HSE06+D3 run on In4Ga2Se5S [P3m1] finished: calculated smallest direct gap = 1.343 eV, hole mass (harmonic mean over directions) = 0.327 m_e
HSE06+D3 run on carbon ditelluride (CTe2) [Pnma] finished: calculated smallest direct gap = 1.846 eV
HSE run on Pb2Hg2SSe3 [R3m] finished: calculated smallest direct gap = 1.041 eV
HSE run on NaLaTl2I6 [R3] finished: calculated smallest direct gap = 4.163 eV, hole mass (harmonic mean over directions) = 1.682 m_e
GW (G₀W₀@r²SCAN) run on Na4GaI5 [C2/m] finished: calculated smallest direct gap = 4.834 eV
HSE06+D3(BJ) run on C3F6 [P-1], under an applied pressure of 2 GPa finished: calculated smallest direct gap = 6.719 eV
HSE run on aluminium nitride (AlN) [Fm-3m], uniaxially strained by +1.5% along [001], zero transverse strain finished: calculated smallest direct gap = 7.042 eV, hole mass (harmonic mean over directions) = 0.589 m_e, energy relative to the unstrained cell = 2.520 meV/atom, uniaxial stress, positive in tension = 6.523 GPa [measured: AlN (F-43m): smallest direct gap = 5.93 eV (film, spectroscopic ellipsometry)]
HSE run on Ba2AgSbO6 [I4/m], uniaxial strain ∥ [001]: +2.4% finished: calculated smallest direct gap = 2.295 eV, energy relative to the unstrained cell = 2.186 meV/atom, uniaxial stress, positive in tension = 1.975 GPa